Calculations on Al6C3N2 in R-3m with DD-RSH-CAM yield a theoretical band gap of 2.8 eV.
Calculations on Zr3Pb7O20 in Cmmm with r2SCAN yield a theoretical band gap of 1.0 eV.
Calculations on CdPb3Se4 in Pm-3m with HSE06 yield a theoretical band gap of 0.0 eV.
Calculations on sinnerite (Cu6As4S9) with HSE06 yield a theoretical band gap of 1.1 eV.
Calculations on samarium(III) telluride (Sm2Te3) in Pnma with HSE06 (remark: 4f levels left out) yield a theoretical band gap of 0.5 eV. When it is measured, the band gap is 0.7 eV.
Calculations on ZnSr2Li2 in Immm with r²SCAN+rVV10 yield a theoretical band gap of 0.0 eV.
With HSE06, we obtain for GaInZn2O5 in P6_3/mmc a theoretical band gap of 3.1 eV. As measured, GaInZn2O5 (P63/mmc) has a band gap of 3.16 eV (powder, diffuse reflectance).
Calculations on layered perovskite TiLaNaO4 with r²SCAN+U yield a theoretical band gap of 3.2 eV.
With HSE06, we obtain for Ti2Si2O7 in C2/m a theoretical band gap of 3.2 eV.
Calculations on Ru2Si in Pnma with r2SCAN yield a theoretical band gap of 0.0 eV.
With G0W0 with spin-orbit coupling, we obtain for Sn2TiO6 in P4_2/mnm a theoretical band gap of 4.0 eV.
Calculations on SrGa4Se7 in Pc with G0W0 with spin-orbit coupling yield a theoretical band gap of 3.0 eV.
With r²SCAN+U, we obtain for Fe15O16 in P1 a theoretical band gap of 1.0 eV.
Calculations on vanadium pentoxide (V2O5) in Pnma with HSE06 yield a theoretical band gap of 3.6 eV. Measurements on V2O5 (Pmmn) find a band gap of 2.17 eV (n-type, bulk oxide).
With DD-r²SCANH, we obtain for rhombohedral aluminum carbide a theoretical band gap of 2.5 eV. In experiments on it, the band gap is 2.3 eV (single crystal, optical absorption).
Calculations on Sn3GaBa4 in Pmm2 with r2SCAN yield a theoretical band gap of 0.0 eV.
With DD-r²SCANH with spin-orbit coupling, we obtain for Zn4O9As2 in P2_1/c a theoretical band gap of 5.3 eV.
Calculations on γ-tristrontium tungstate with HSE06 yield a theoretical band gap of 4.6 eV.
With B3LYP, we obtain for Zr2SnO6 in P-31m a theoretical band gap of 4.2 eV.
Calculations on ordered Ga0.25Al0.75Sb in P-43m with HSE06 yield a theoretical band gap of 1.1 eV.
With r2SCAN, we obtain for Zn3Nb3N in Fd-3m a theoretical band gap of 0.0 eV.
Calculations on Fe9Ta2Tm in R-3m with r2SCAN (remark: 4f levels left out) yield a theoretical band gap of 0.0 eV.
Calculations on magnesium scandium sulfide thiospinel with HSE06 yield a theoretical band gap of 2.6 eV. Experimentally, MgSc2S4 (Fd-3m) has a band gap of 3.0 eV (powder, 300 K, optical).
With r²SCAN0, we obtain for Mg3HgTe4 in P-43m a theoretical band gap of 2.9 eV.